Computed values

MACE-MPA-0 (machine-learned potential) predicts that NbVCN (Pmm2, No. 25) has a cell volume per atom of 10.2 Å³ per atom.
PBEsol predicts that half-Heusler SnAuSc (F-43m, No. 216) has a cell volume per atom of 22.0 Å³ per atom. Experimentally, it has a volume of 22.04 Å³/atom (diffraction).
PET-MAD-S 1.6 (machine-learned potential) gives α-LiAlO2 (R-3m) a cell volume per atom of 7.9 Å³ per atom. When LiAlO2 (P41212) is measured, the volume is 10.43 Å³/atom (345 K, diffraction).
vdW-DF-cx gives 3C-SiC (F-43m, No. 216) a cell volume per atom of 10.4 Å³ per atom. Experiment gives it a volume of 10.35 Å³/atom (diffraction).